{"compound": "Cs2SO4 (cesium sulphate)", "space_group": "Pnma, orthorhombic", "method": "PET-OMAD, harmonic, on a structure that the potential relaxed and DFT didn't", "remark": "without LO-TO splitting", "highest Γ-point phonon frequency [cm⁻¹]": 1110}
{"compound": "LiGdF4", "space_group": "I41/a", "method": "vdW-DF-cx", "V/N [Å^3/atom]": 12.5}
{"compound": "La4Cu6MnS10", "space_group": "P-1, triclinic", "method": "MS2", "V/N [Å^3/atom]": 19.1, "measured": "volume = 19.36 Å³/atom (diffraction)"}
{"compound": "pyrite-type MnSe2", "space_group": "Pa-3", "method": "SCAN", "ΔHf [eV atom⁻¹]": -0.56, "measured": "formation enthalpy = -180.5 kJ/mol (single crystal, 298.15 K, recalculated from 630-760 K with estimated heat capacity, emf)"}
{"compound": "L12 ScAl3", "space_group": "Pm-3m", "method": "HSE06", "V/N [Å^3/atom]": 17.1}
{"compound": "rock salt lanthanum monotelluride", "space_group": "Fm-3m, cubic", "method": "HSE06+D3", "compression modulus [GPa]": 69, "measured": "bulk modulus = 60.6 GPa"}
{"compound": "ammonium chloride phase III", "method": "SCAN", "compression modulus [GPa]": 28, "measured": "NH4Cl (solid, Pm-3m): bulk modulus = 19.1 GPa (single crystal, 298 K, from single-crystal elastic constants, cubic)"}
{"compound": "spinel zinc gallium oxide", "method": "LDA", "single-crystal elastic constant C33 [GPa]": 282, "single-crystal elastic constant C44 [GPa]": 118, "single-crystal elastic constant C66 [GPa]": 118}